Computed values

According to DFT (r2SCAN), Mn$_4$Ni$_3$Cu$_8$Au (space group P4/mmm) has an incompressibility of 148 GPa.
At the r2SCAN+rVV10 level, InNbTe$_3$ (space group Pc) shows a V/N of 29.7 Å^3/atom.
At the DFT (r2SCAN) level, LiBaSr$_2$Sc$_2$GaAs$_2$O$_5$ (space group Cmme) shows a magnetic moment per atom of 0.00 μ_B/atom.
According to r2SCAN+U, CrSiO3 (space group Fmmm) has a maximum local moment m$_{max}$ of 2.90 μB, a saturation magnetic polarisation J$_s$ of 0.00 T and an energy gain of the FM state over the most stable alternative spin configuration of -199 meV per magnetic atom.
According to DFT (r2SCAN), Sc5C3As (space group Cmcm) has a V/N of 15.5 Å^3/atom.
At the DFT (r2SCAN) level, Li$_2$CdGe (space group P$\bar{3}$m1) shows a V/N of 18.5 Å^3/atom.
At the DFT (r2SCAN) level, Zr$_3$WOs$_3$Si$_2$ (space group P$\bar{6}$2m) shows a formation enthalpy of -0.65 eV per atom.
At the DFT (r2SCAN) level, CdBe$_2$O$_3$ (space group P6$_1$) shows a V/N of 9.7 Å^3/atom.
According to DFT (r2SCAN), NiAs-type manganese antimonide (space group P6$_3$/mmc) has a formation enthalpy of -0.23 eV per atom. Measurements on it find a formation enthalpy of -0.26 eV/atom (298 K, thermochemical tables).
According to r2SCAN+rVV10, HfVFe (space group Imma) (remark: the magnetic order is undecided) has a maximum local moment m$_{max}$ of 1.99 μB, a saturation magnetic polarisation J$_s$ of 0.13 T and a modulus of the electron spin polarization P(E$_F$) of 16 %.
At the r2SCAN+rVV10 level, Cu$_2$FeGaTe$_4$ (space group I$\bar{4}$2m) shows a ρ of 5.98 g/cm^3, an energy relative to competing phases of 60 meV per atom, an E$_{coh}$ of 3.45 eV per atom and an electronic DOS g(E$_F$) of 0.00 per eV per atom.
At the DFT (r2SCAN) level, Ba4SnIr2O12 (space group R-3m) shows a theoretical electronic band gap of 0.92 eV.
According to DFT (r2SCAN), LiTi$_9$Co$_2$C$_9$ (space group P4/mmm) has a formation enthalpy of -0.76 eV per atom.
According to hybrid DFT (HSE06), Cs$_2$NiFeO$_4$ (space group P$\bar{1}$) has a theoretical electronic band gap of 3.25 eV.
At the DFT (r2SCAN) level, Ca$_3$Hf$_2$Ge (space group Pm) (remark: the magnetic order is undecided) shows a maximum local moment m$_{max}$ of 0.41 μB, a saturation magnetic polarisation J$_s$ of 0.02 T and a modulus of the electron spin polarization P(E$_F$) of 10 %.
At the DFT (r2SCAN) level, HfTaOs$_4$Al$_2$ (space group P4/mmm) shows a V/N of 15.1 Å^3/atom.
According to r2SCAN+rVV10, CuIn2Si2N5 (space group P21) has a ρ of 5.99 g/cm^3, an energy relative to competing phases of 71 meV per atom and an E$_{coh}$ of 4.92 eV per atom.
According to DFT (r2SCAN), TaNbIr$_6$ (space group Fm$\bar{3}$m) has a formation enthalpy of -0.71 eV per atom.
According to DFT (r2SCAN), the (110) facet of fcc gold has a specific surface energy of 1.00 J m-2. In the lab, Au (Fm-3m) shows a mean surface energy of 1.39 J/m² (at melting point).
At the DFT (r2SCAN) level, Sc2VON2 (space group P3m1) shows a theoretical minimum direct energy gap of 0.46 eV.
According to r2SCAN+rVV10, ScIr$_2$O$_7$ (space group P2$_1$/c) (no spin) has a formation enthalpy of -1.47 eV per atom.
At the DFT (r2SCAN) level, AlPSe4 (space group I-4) shows a magnetic moment per atom of 0.00 μ_B/atom.
According to hybrid DFT (HSE06), K2MnH4 (space group Pnma) has a theoretical electronic band gap of 4.07 eV.
At the DFT (r2SCAN) level, Sc$_2$GaB$_2$ (space group C2/m) shows a formation enthalpy of -0.75 eV per atom.